Calculated properties

Formula & Symmetry & Case & measured & Functional & Remark & Result \\
\hline
ordered Hg0.2Cd0.8S0.2Te0.8 & R3m & - & - & HSEsol & - & calculated bandgap energy 0.67 eV \\
rock-salt GaN & Fm-3m & - & GaN (P63mc): volume 11.52 Å³/atom (diffraction) & PBEsol & - & mean atomic volume 9.4 Å^3/atom \\
WIr3 & Pm-3m & - & - & r²SCAN & - & calculated density 21.79 g/cm3; mean nearest-neighbor separation 2.736 Å; lattice parameter a 3.870 Å; mean Ir-site bond distance (CN = 12) 2.736 Å \\
CoNiAl5 & Cm & - & - & SCAN & - & electronic density of states near the Fermi level (within about 0.2 eV) 0.459 states/eV per atom \\
TaNi & P4/mmm & on the lattice of TaPd & - & HSE06 & - & electronic density of states near the Fermi level (within about 0.2 eV) 0.708 states/eV per atom; spin polarization near the Fermi level -1.38 %; highest spin moment of any atom 0.678 μB \\
HfZrPt2Se4Te4 & C2/m & - & - & rVV10 & - & average nearest-neighbor distance around Hf (CN = 6) 2.901 Å; average nearest-neighbor distance around Zr (CN = 6) 2.916 Å \\
Y2O2Te & I4/mmm & at 10 GPa & - & HSE06 & - & mean atomic volume 17.3 Å^3/atom \\
RhPt2Ge2 & P-3m1 & - & - & AM05 & - & electronic density of states near the Fermi level (within about 0.2 eV) 0.564 states/eV per atom \\
NbFe4Au & F-43m & same cell size and shape as ZrFe4Au & - & r2SCAN+rVV10 & - & magnetization M 1.48 μB/atom \\
SrInGaSnO6 & R3 & - & - & r2SCAN+D3(BJ)-ATM & - & total (electronic + ionic) dielectric constant 12.4 \\
KIrTe2 & P-3m1 & - & - & r²SCAN & - & calculated bandgap energy 1.12 eV \\
NaLiGeF6 & P312 & - & - & PBEsol & - & compression modulus 34 GPa \\
ilmenite-type MnNiO3 & - & -2% (0001) biaxial strain & unstrained MnNiO3 (R-3): ordered moment 2.2 μB (for Mn, neutron diffraction) & r²SCAN & - & highest spin moment of any atom 2.503 μB; strain energy per atom 9.803 meV per atom; direction-averaged in-plane stress σip (positive for tension) -8.585 GPa \\
Zn2SnS4 & I-4 & same cell size and shape as Zn2SnSe4 & - & r²SCAN & - & lowest ω_opt(Γ) (< 0 if imaginary) 91.99 cm⁻¹; average electronic part of the relative permittivity 5.410; n∞ (orientational average) 2.326 \\
Sr2Cd4AlInSi2 & C2 & at 0.5 GPa & - & OFR2 & - & electronic density of states near the Fermi level (within about 0.2 eV) 0.223 states/eV per atom \\
Sn7C & Pmm2 & under uniaxial strain of +1.5% in the [001] direction & - & SevenNet-l3i5 (machine-learned potential) & without LO-TO splitting & highest-frequency Γ mode without LO–TO splitting 409 cm⁻¹ \\
LaOs2Al2B & P4/mmm & - & - & PBEsol & - & stiffness matrix element C33 260.0 GPa; stiffness matrix element C44 84.56 GPa; direction-averaged Drude plasma frequency 2.809 eV; basal-plane Drude plasma energy ħω_p 2.611 eV; ħω_p,c 3.169 eV; ρ × λ (directional average) 26.24 10⁻¹⁶ Ω m² \\
epsilon-InSe & - & +1.12% [1-100]/[0001] shear strain & - & LDA & - & lowest ω_opt(Γ) (< 0 if imaginary) 17.86 cm⁻¹ \\
WAlO4 & Cmmm & ε_biax = +3.6% in the (010) plane, all other strains zero & - & PBEsol & - & calculated bandgap energy 0.00 eV \\
FeCu4S4 & I-42m & - & - & r²SCAN & without LO-TO splitting & highest-frequency Γ mode without LO–TO splitting 371 cm⁻¹ \\
Ca6TiS8 & Fm-3m & - & - & DD-RSH-CAM & - & calculated bandgap energy 3.45 eV \\
NiPt & R-3m & - & Ni0.5Pt0.5 (alloy, Fm-3m): saturation moment per atom 0.22 μB (average moment per atom) & PBEsol+SOC & - & magnetization M 0.46 μB/atom \\
SrCu4Sb2 & R-3m & - & - & WC & - & electronic density of states near the Fermi level (within about 0.2 eV) 0.293 states/eV per atom \\
Sc3Cu2Zn & P4/mmm & - & - & MACE-MPA-0 (machine-learned potential) & without LO-TO splitting & highest-frequency Γ mode without LO–TO splitting 166 cm⁻¹ \\
ordered Mg0.2Hg0.8Se0.4Te0.6 & I-4m2 & - & - & SevenNet-0 (machine-learned potential) & - & G_VRH 9.54 GPa; Hill Young's modulus EH 26.30 GPa; stiffness matrix element C11 48.43 GPa; stiffness matrix element C12 24.95 GPa; stiffness matrix element C13 33.35 GPa; stiffness matrix element C33 45.61 GPa \\
MnNi5 & Cmmm & +2.25% shear strain between [100] and [010] & - & PBEsol+DMFT & - & largest paramagnetic-state d-shell local moment at long times 3.485 μB; largest unscreened (instantaneous) d-shell local moment 3.657 μB \\
BeZnSi2Sb4 & I-4 & - & - & PET-MAD-S 1.6 (machine-learned potential) & - & compression modulus 59 GPa \\
CuCd2GaSe4 & I-4 & -1.2% (110) biaxial strain & - & SevenNet-l3i5 (machine-learned potential) & - & strain energy per atom 1.867 meV per atom; direction-averaged in-plane stress σip (positive for tension) -0.955 GPa \\
Ga2AlBSb4 & R3m & - & - & PBEsol & - & Debye characteristic temperature from elastic data 282.1 K \\
Ag2ScF5 & Immm & at a pressure of 6 GPa & - & PBEsol & - & mean atomic volume 13.1 Å^3/atom \\
ZrPt2Ga & P63/mmc & - & - & r²SCAN & - & formation enthalpy -1.10 eV per atom \\
Cs2SeI4 & I4/mmm & +2.4% (001) biaxial strain & - & WC & - & calculated bandgap energy 1.57 eV \\